Computed values

With DFT-LDA, we obtain for Mo2C (space group Pbcn) (-0.5% biaxial strain in the (001) plane) a maximum first-shell C–neighbour separation r_max of 2.095 Å and an out-of-plane strain normal to (001) of 0.409 %.
With r²SCAN, we obtain for GeBiSb3Se7 (space group P3m1) (remark: doubtful: the gap is so narrow that the bands may be inverted) a CBM effective mass of 0.13 m0.
Calculations on Pd3Ga2AlI2 (space group No. 119) with PBE+D3(BJ) yield a near-Fermi-level density of states (DOS, window half-width ≈ 0.2 eV) of 0.297 states/eV per atom.
With GGA-PBE, we obtain for BaSr2Hf3O9 (space group Cmmm) (on the lattice of BaSr2Ti3O9) a mean nearest-neighbor separation of 2.136 Å and a mean bond length between the Hf site and its 6 nearest neighbours of 1.987 Å.
With WC, we obtain for HfTi3O8 (space group Cm) (-3.6% biaxial strain in the (001) plane, other dimensions held) a m_h* (harmonic average over directions) of 2.586 m0.
Calculations on RhCo (space group No. 187) (+0.5% biaxial strain in the (11-20) plane) with MACE-MPA-0 (machine-learned potential) yield a strain energy of 0.856 meV/atom and an average in-plane normal stress (+ tensile, − compressive) of 2.120 GPa.
With DFT-LDA, we obtain for Sb4Se3Te3 (space group Cm) a calculated band gap of 0.00 eV. Experimentally, Sb2Se1.5Te1.5 (alloy) has an optical gap of 0.09 eV (optical properties).
Calculations on FePd (iron palladium) (space group No. 194) (+2% biaxial strain in the (0001) plane) with SevenNet-l3i5 (machine-learned potential) yield a strain energy of 6.984 meV/atom and an average in-plane normal stress (+ tensile, − compressive) of 3.826 GPa.
Calculations on ordered InSe0.75S0.25 (space group No. 156) with PBE+D3(BJ) yield a m_h* (harmonic average over directions) of 0.151 m0.
Calculations on RhPt2Pd2Au3 (space group No. 10) (-3% biaxial strain in the (001) plane) with GGA-PBE yield a maximum first-shell Au–neighbour separation r_max of 2.958 Å and an out-of-plane strain normal to (001) of 3.361 %.
With PBE+D3(BJ), we obtain for ordered Cd0.5Hg0.5ClBr (space group No. 11) (+1.6% uniaxial strain along [010]) (remark: doubtful) a m_h* (harmonic average over directions) of 1.253 m0.
With BLYP, we obtain for ordered ZnS0.25Se0.5Te0.25 (space group No. 8) a volume of 25.6 Å3/atom.
With GGA-PBE, we obtain for InGaNAs (space group R3m) (-3% biaxial strain in the (0001) plane) a lattice parameter a of 3.698 Å, a cell parameter along the c axis of 19.10 Å, a ρ_calc of 6.022 g/cm3, a mean nearest-neighbor separation of 2.135 Å, a smallest first-neighbour distance of arsenic of 2.384 Å and a maximum first-shell As–neighbour separation r_max of 2.671 Å.
Calculations on BAlAsBi (space group P3m1) (on the lattice of BAlAsSb) with GGA-PBEsol yield a calculated band gap of 0.00 eV.
With r²SCAN, we obtain for Ir2NiAgAl8 (space group No. 21) a near-Fermi-level density of states (DOS, window half-width ≈ 0.4 eV) of 0.399 states/eV per atom.
With WC, we obtain for HfZrO4 (space group P21/m) (+1.6% biaxial strain in the (001) plane, other dimensions held) a calculated band gap of 4.12 eV.
Calculations on AgCuAl2 (space group P-6m2) (-1.5% biaxial strain in the (0001) plane, other dimensions held) with GGA-PBEsol yield a near-Fermi-level density of states (DOS, window half-width ≈ 0.2 eV) of 0.229 states/eV per atom and an average in-plane normal stress (+ tensile, − compressive) of -4.285 GPa.
Calculations on antifluorite magnesium germanide (space group No. 225) with PET-OMAD-S (machine-learned potential) yield an aggregate compressional wave velocity V_P of 5.526 km s⁻¹, a transverse wave speed c_T in a polycrystalline solid of 3.358 km s⁻¹ and a Debye characteristic temperature from elastic data of 397.7 K. Experimentally, it has a Debye temperature of 363 K (300 K).
Calculations on Mg6S5Se (space group No. 156) (-2% biaxial strain in the (10-10) plane) with DFT-LDA yield a m_h* (harmonic average over directions) of 0.644 m0.
With r2SCAN+D3(BJ)-ATM, we obtain for RuSe2 (space group P-3m1) a B_0 of 62 GPa.
Calculations on ordered Hg0.5Zn0.5Se (space group No. 156) (P3m1 order with 38% unlike pairs) with GGA-PBE yield a heat of formation of -0.42 eV/atom.
With r²SCAN, we obtain for Ag3CuNi2Sn2 (space group No. 115) (+1.6% biaxial strain in the (001) plane) a near-Fermi-level density of states (DOS, window half-width ≈ 0.2 eV) of 0.401 states/eV per atom.
With r²SCAN, we obtain for LaCrGe3 (space group No. 194) (+1.5% uniaxial strain along [11-20]) a near-Fermi-level density of states (DOS, window half-width ≈ 0.2 eV) of 0.409 states/eV per atom, a spin polarisation near the Fermi level of 35.75 % and a maximum spin magnetic moment on a single atom of 2.393 Bohr magnetons. In the lab, unstrained LaCrGe3 (hexagonal BaNiO3-type, P63/mmc) shows an ordered moment of 1.25 μB (for Cr).
With GGA-PBEsol, we obtain for InSb (indium antimonide) a G_VRH of 20.06 GPa, an E_VRH of 52.12 GPa, an elastic constant C11 of 61.08 GPa, an elastic constant C12 of 34.41 GPa, an elastic constant C44 of 26.37 GPa and a ν_H of 0.299. In the lab, InSb (F-43m) shows a shear modulus of 22.1 GPa (isotropic average of measured elastic constants), a Young's modulus of 61.9 GPa (zincblende, isotropic polycrystal average), a C11 of 64.7 GPa (cubic), a C12 of 36.5 GPa (cubic), a C44 of 30.2 GPa (ZnS type, single crystal, adiabatic) and a Poisson's ratio of 0.298 (isotropic average of measured elastic constants).